First-principles data

formula	symmetry	system	experiment	method	highest spin moment of any atom [μ_B]
MgCr₂O₄ (magnesium chromite)	Fd3̄m	with the lattice vectors of MgTi₂O₄	unstrained MgCr2O4 (Fd-3m): ordered moment 2.63 μB (for Cr, 4.2 K)	PBE+U	2.953
MgMnSnO₄	Imma	-	-	DFT (r2SCAN)	4.500
CrSBr (chromium thiobromide)	Pmmn	-	ordered moment 3.09 μB (orthorhombic FeOCl-type, for Cr, 1.8 K, neutron powder diffraction)	HSE03	2.876
Li₂CoCl₄	Cmmm	biaxial ε_∥ = -3%, (001) plane	unstrained Li2CoCl4 (low temperature orthorhombic, Cmmm): ordered moment 2.19 μB (for Co, 3.5 K, neutron powder diffraction)	DFT (PBEsol)	2.440